Computed values

| crystal | symmetry | system | functional | result | measured |
|---|---|---|---|---|---|
| tetragonal Sr2ZrRuO6 | I4/m, #87 | +2% (001) biaxial strain, out-of-plane dimension fixed | MACE-MPA-0 (machine-learned potential) | E_strain 10.88 meV/atom; mean biaxial stress (tension positive) 6.233 GPa | - |
| antifluorite magnesium stannide | - | - | GGA-PBEsol | atomic volume 25.6 A^3/atom | volume = 25.73 Å³/atom (diffraction) |